At the DFT-r2SCAN level, Ti4SnBiN2 (space group P-6m2) (remark: metallic, and in good metals electrons carry most of the heat) shows a Pugh's ductility index (B/G) of 2.05, a longitudinal sound velocity of 5.53 km s⁻¹, a speed of sound (transverse waves) of 3.01 km s⁻¹, a mean sound speed of 3.35 km s⁻¹, a Debye temperature of 405 K and a κ_min of 1.1 W/m·K.

According to DFT-r2SCAN, HfMo₃ (space group Immm) (remark: metallic, and in good metals electrons carry most of the heat) has a Pugh's ductility index (B/G) of 2.55, a longitudinal sound velocity of 5.32 km s⁻¹, a speed of sound (transverse waves) of 2.70 km s⁻¹, a mean sound speed of 3.02 km s⁻¹, a Debye temperature of 352 K and a κ_min of 0.91 W/m·K.

At the r²SCAN+rVV10 level, CuP₂Se (space group Pbca) shows a Pugh's ductility index (B/G) of 1.76, a longitudinal sound velocity of 4.36 km s⁻¹, a speed of sound (transverse waves) of 2.48 km s⁻¹, a mean sound speed of 2.75 km s⁻¹, a Debye temperature of 308 K and a κ_min of 0.73 W/m·K.

At the r²SCAN+U+rVV10 level, CoMn3O8 (space group R-3m) shows a Pugh's ductility index (B/G) of 1.55, a longitudinal sound velocity of 5.62 km s⁻¹, a speed of sound (transverse waves) of 3.31 km s⁻¹, a mean sound speed of 3.67 km s⁻¹, a Debye temperature of 501 K and a κ_min of 1.4 W/m·K.

At the DFT-r2SCAN level, LaCoC2 (space group Cc) shows a Pugh's ductility index (B/G) of 2.09, a longitudinal sound velocity of 6.15 km s⁻¹, a speed of sound (transverse waves) of 3.32 km s⁻¹, a mean sound speed of 3.71 km s⁻¹, a Debye temperature of 463 K and a κ_min of 1.3 W/m·K.

According to r²SCAN+rVV10, Ti₅Te₈ (space group C2/m) has a Pugh's ductility index (B/G) of 1.45, a longitudinal sound velocity of 3.96 km s⁻¹, a speed of sound (transverse waves) of 2.37 km s⁻¹, a mean sound speed of 2.62 km s⁻¹, a Debye temperature of 265 K and a κ_min of 0.56 W/m·K.

At the DFT-r2SCAN level, MgSc₈S₄ (space group I4/m) (remark: metallic, and in good metals electrons carry most of the heat) shows a Pugh's ductility index (B/G) of 1.84, a longitudinal sound velocity of 6.28 km s⁻¹, a speed of sound (transverse waves) of 3.53 km s⁻¹, a mean sound speed of 3.92 km s⁻¹, a Debye temperature of 423 K and a κ_min of 0.97 W/m·K.

According to DFT-r2SCAN, Hf₃ZrP₄ (space group P3m1) (remark: metallic, and in good metals electrons carry most of the heat) has a Pugh's ductility index (B/G) of 1.68, a longitudinal sound velocity of 5.59 km s⁻¹, a speed of sound (transverse waves) of 3.22 km s⁻¹, a mean sound speed of 3.57 km s⁻¹, a Debye temperature of 405 K and a κ_min of 0.97 W/m·K.

At the r²SCAN+rVV10 level, La₃GeSe₂ (space group Immm) (remark: metallic, and in good metals electrons carry most of the heat) shows a Pugh's ductility index (B/G) of 1.72, a longitudinal sound velocity of 4.46 km s⁻¹, a speed of sound (transverse waves) of 2.55 km s⁻¹, a mean sound speed of 2.83 km s⁻¹, a Debye temperature of 274 K and a κ_min of 0.56 W/m·K.

Experiment gives AgGaTe2 (I-42d) a longitudinal speed of sound of 2.99 km/s. Experiment gives AgGaTe2 (chalcopyrite, I-42d) a Debye temperature of 212 K. At the r²SCAN+rVV10 level, AgGaTe2 (space group P21/c) shows a Pugh's ductility index (B/G) of 2.70, a longitudinal sound velocity of 3.26 km s⁻¹, a speed of sound (transverse waves) of 1.63 km s⁻¹, a mean sound speed of 1.82 km s⁻¹, a Debye temperature of 176 K and a κ_min of 0.38 W/m·K.

According to DFT-r2SCAN, Sr5Ta4O15 (space group P-3m1) has a Pugh's ductility index (B/G) of 2.17, a longitudinal sound velocity of 5.51 km s⁻¹, a speed of sound (transverse waves) of 2.94 km s⁻¹, a mean sound speed of 3.29 km s⁻¹, a Debye temperature of 413 K and a κ_min of 1.1 W/m·K.

At the DFT-r2SCAN level, Mg₄Pd₃Ga (space group P4/mmm) (remark: metallic, and in good metals electrons carry most of the heat) shows a Pugh's ductility index (B/G) of 2.88, a longitudinal sound velocity of 4.54 km s⁻¹, a speed of sound (transverse waves) of 2.21 km s⁻¹, a mean sound speed of 2.48 km s⁻¹, a Debye temperature of 292 K and a κ_min of 0.78 W/m·K.